Computed values

Task: estimate the evGW@r2SCAN result for KIrS2 (space group R-3m).
Answer: calculated bandgap energy 2.33 eV

Task: estimate the r2SCAN+D3(BJ)-ATM result for C₃H₅N₉ (space group #2).
Answer: calculated bandgap energy 3.53 eV

Q: What does r²SCAN give for GeSi₄C₄Sn (space group #8)?
A: The calculated bandgap energy is 0.00 eV.

Q: What does HSE give for Re₄W₂Nb (space group #107)?
A: The calculated bandgap energy is 0.00 eV.

Task: estimate the EV93 result for Hf₂Ge (space group #140) (+1.6% equibiaxial strain in (110)).
Answer: calculated bandgap energy 0.00 eV
Experimentally, unstrained Hf2Ge (I4/mcm) has a band gap of 0 eV (metallic, no gap).

Q: What does HSE06+D3(BJ) give for HfZrI4Cl2 (space group C2) (+2% biaxial strain in the (001) plane, other dimensions held)?
A: The calculated bandgap energy is 0.59 eV.

Task: estimate the M11 result for Ba₂Ge₂AsP₃ (space group #5) (+0.8% uniaxial deformation along [001]).
Answer: calculated bandgap energy 4.65 eV

Q: What does TPSS give for BiAgCs₂Br₆ (space group #225) (+3% equibiaxial strain in (111))?
A: The calculated bandgap energy is 1.42 eV.
As measured, unstrained BiAgCs2Br6 (elpasolite (double perovskite), Fm-3m) has a band gap of 2.19 eV (powder, indirect).

Task: estimate the SCAN result for SnCd₂SiAs₄ (space group #42).
Answer: calculated bandgap energy 0.00 eV

Q: What does HSE give for VAgO₃ (space group #148)?
A: The calculated bandgap energy is 2.86 eV.

Task: estimate the DFT-LDA result for V (space group P63/mmc).
Answer: calculated bandgap energy 0.00 eV
Measurements on V (Im-3m) find a band gap of 0 eV (a metal, no gap).

Q: What does r²SCAN give for AgPt₄Y (space group #216) (at the lattice parameters of CaPt₄Ag)?
A: The calculated bandgap energy is 0.00 eV.

Task: estimate the HSE result for GdAsO₄ (space group #88).
Answer: calculated bandgap energy 6.10 eV

Task: estimate the GGA-PBEsol result for Ba₄SrSe₄S (space group #71) (at the lattice parameters of SrPb₄Se₄S).
Answer: calculated bandgap energy 1.35 eV

Task: estimate the HSE12s result for Ga5In3N7As (space group P3m1).
Answer: calculated bandgap energy 0.00 eV

Task: estimate the TASK result for Ba3CaTe2Se2 (space group Cmmm).
Answer: calculated bandgap energy 3.00 eV